{"formula": "BaRh2Sn", "sg": "R-3m", "xc": "WC", "DOS within ~0.2 eV of E_F [states/eV per atom]": 0.732, "average v_F [10⁵ m/s]": 4.173}
{"formula": "ZnMg4Se5", "sg": "R-3m", "xc": "MACE-MPA-0 (machine-learned potential)", "V/N [Å3/atom]": 20.5}
{"formula": "magnesium orthogermanate", "sg": "I-42d", "xc": "SevenNet-0 (machine-learned potential)", "V/N [Å3/atom]": 12.6, "experimental value": "Mg2GeO4 (Fd-3m): volume 10.01 Å³/atom (diffraction)"}
{"formula": "In2AlIr3Ru3Zr3", "sg": "Imm2", "xc": "MACE-MPA-0 (machine-learned potential)", "bulk modulus B_0 [GPa]": 195}
{"formula": "Hg3Se2S", "sg": "Cm", "xc": "PET-OMAD-S+D3(BJ) (machine-learned potential)", "V/N [Å3/atom]": 26.7}
{"formula": "TlSbF4", "sg": "C2", "case": "+2% biaxial strain in (001), no Poisson relaxation", "xc": "HSE06", "calculated lowest direct band-gap energy E_dir [eV]": 5.469}
{"formula": "HfO2", "sg": "Pa-3", "xc": "optB88-vdW", "V/N [Å3/atom]": 11.4, "experimental value": "HfO2 (P21/c): volume 11.53 Å³/atom (diffraction)"}
{"formula": "Rb3KNa4S4", "sg": "I4mm", "xc": "PBEsol", "heat of formation [eV/atom]": -1.09}
{"formula": "silicon carbide", "sg": "Imm2", "case": "(010) biaxial strain, ε = +2.25%", "xc": "PBEsol", "E(ε) − E(0) [meV per atom]": 15.11, "avg. in-plane stress (+ = tension) [GPa]": 9.841}
{"formula": "Zn6CdS7", "sg": "R3m", "xc": "PET-OMat-S (machine-learned potential)", "heat of formation [eV/atom]": -0.78}
{"formula": "FeBaO3", "sg": "Pm-3m", "case": "(001) biaxial strain, ε = -0.75%", "xc": "PBEsol", "remark": "without LO-TO splitting", "ω_max(Γ) [1/cm]": 460}
{"formula": "D022 TaNi3", "sg": "I4/mmm", "xc": "HSE06", "lowest optical-branch frequency at the BZ center (negative for an imaginary mode) [1/cm]": 163.2}
{"formula": "cesium nitrate", "sg": "Pmmn", "case": "(100) biaxial strain, ε = +1%", "xc": "SOGGA", "total (electronic + ionic) dielectric constant": 6.8, "experimental value": "unstrained CsNO3 (phase not stated): static permittivity 8.3 (single crystal, along c, 298 K, at 500 kHz)"}
{"formula": "Al4GaSb5", "sg": "I-4m2", "xc": "LDA", "calculated E_g [eV]": 0.81, "experimental value": "Al0.8Ga0.2Sb (alloy, F-43m): band gap 1.49 eV (300 K, cast ingot, p-type 8.6e17 to 2.8e18 cm-3, optical)"}
{"formula": "CuIrCa2C", "sg": "P4/mmm", "xc": "PET-OMat-S (machine-learned potential)", "remark": "without LO-TO splitting", "ω_max(Γ) [1/cm]": 815}
{"formula": "HfCu2BaS4", "sg": "I222", "case": "under uniaxial strain of +2.4% in the [100] direction", "xc": "r2SCAN", "E(ε) − E(0) [meV per atom]": 2.843, "longitudinal stress in uniaxial tension (+) or compression (−) [GPa]": 1.583}
{"formula": "CdSbS2Br", "sg": "C2/m", "xc": "r2SCAN", "V/N [Å3/atom]": 25.3, "experimental value": "volume 24.56 Å³/atom (293 K, diffraction)"}
{"formula": "NbTiSi4", "sg": "P-1", "xc": "WC", "remark": "doubtful: it includes the strain energy of another functional's geometry", "mixing enthalpy with respect to Cmcm NbSi2 and Cmcm TiSi2 [meV per atom]": 4.333}
{"formula": "Pt5GaP", "sg": "P4/mmm", "case": "-4.5% uniaxial strain along [110], other dimensions held", "xc": "PBEsol", "calculated E_g [eV]": 0.00}
{"formula": "Cr7Mo", "sg": "I4/mmm", "case": "(001) biaxial strain, ε = -1%", "xc": "r2SCAN", "V/N [Å3/atom]": 11.7}
{"formula": "tungsten digermanide", "sg": "I4/mmm", "case": "(001) biaxial strain, ε = +2%", "xc": "HSE06", "DOS within ~0.2 eV of E_F [states/eV per atom]": 0.089, "E(ε) − E(0) [meV per atom]": 16.35, "avg. in-plane stress (+ = tension) [GPa]": 8.471}
{"formula": "SnSi3", "sg": "P3m1", "case": "(0001) biaxial strain, ε = +1.5%", "xc": "PET-OMAD-S (machine-learned potential)", "V/N [Å3/atom]": 23.8}
{"formula": "RuPt2Al4", "sg": "R-3m", "case": "-2% uniaxial strain along [0001]", "xc": "PBEsol", "lowest optical-branch frequency at the BZ center (negative for an imaginary mode) [1/cm]": 91.77}
{"formula": "LiCa2AgBr6", "sg": "R3", "case": "+4.5% uniaxial strain along [1-100]", "xc": "r2SCAN", "V/N [Å3/atom]": 29.3}